DFT results

Compound	Space group	Case	Functional	Volume per atom [Å³ per atom]	expt.
NbAgNi4	F-43m, cubic	-	r²SCAN	12.4	-
ordered Na2AgP0.5Sb0.5	Amm2, orthorhombic	-	HSE12s	24.3	-
ZrRuSi2	R-3m, rhombohedral	-	PET-OMat-S (machine-learned potential)	15.9	-
Al5As3Se3	Pmm2, orthorhombic	-	r²SCAN	24.1	-
In2AlAsSb2	P3m1, trigonal	under biaxial strain of +2% in the (0001) plane	N12	31.3	-
Pb3HgTe4	P4/mmm	-	GFN1-xTB (tight binding)	29.6	-
Li3Te2	P4mm, tetragonal	-	optB88-vdW	24.5	-
SrTiPd2Al	I-4m2, tetragonal	-	rVV10	21.1	-
Pb2BiNbO6	P4/mmm	-	r²SCAN	15.2	-
NbS2	C2/m, monoclinic	-	SCAN+rVV10	19.4	-
V2Zn2C	R-3m, rhombohedral	-	r²SCAN	12.4	-
Hf2TaSe3Te3	P3m1, trigonal	under biaxial strain of -1.5% in the (0001) plane	r2SCAN+D3(BJ)	26.0	-
CaMgAl	Imma, orthorhombic	-	AM05	24.0	-
Ta3Sn	P4/mmm	-	AM05	18.1	Ta3Sn (Pm-3n): volume 18.36 Å³/atom (diffraction)
zincblende ZnS	F-43m, cubic	uniaxial strain ε = -1% along [001]	PET-OMat-S (machine-learned potential)	20.2	unstrained ZnS (F-43m): volume 19.78 Å³/atom (diffraction)
NbMoAl10	P312	-	HSE	15.6	-